The (100) facet of Sc10Te19 [#86] was studied in the study of adsorption in HSE06 (starting from r2SCAN+rVV10's structures), where its hybrid-DFT (HSE06) adsorption energy for *S equals -0.45 eV. Within r2SCAN+rVV10, perovskite SmScO3 is found to have a mean atomic volume of 13 Å³/atom. When SmScO3 (Pnma) is measured, the volume is 12.70 Å³/atom (diffraction). Within r²SCAN, Sc2VTe4 [#8] is found to have a mean atomic volume of 28 Å³/atom. stibnite Sb2S3 [Pnma] was studied in r2SCAN+rVV10, where its theoretical density equals 4.56 g/cm3, its E_hull (compound itself excluded from the hull) equals -68 meV atom⁻¹ and its cohesive energy of the solid equals 3.28 eV atom⁻¹. Experimentally, it has a density of 4.63 g/cm³ (stibnite, specific gravity of mineral) and a cohesive energy of 3.12 eV per atom (heats of formation). Within r²SCAN, the (100) facet of CaBeSi2N4 [#82] is found to have an ionisation energy of 3.5 eV. pyrochlore Y2Ti2O7 [#227] was studied in r²SCAN, where its hole polaron level above the VBM equals 1.38 eV, its STH binding energy equals 0.42 eV and its O-site self-trapped hole (STH) level above the valence band edge equals 1.38 eV. Within HSE06, TiGe2O6 [#15] is found to have a formation energy from the elements of -2.2 eV atom⁻¹. CrRuP [#62] was studied in HSE06, where its calculated Eg (direct) equals 0.50 eV.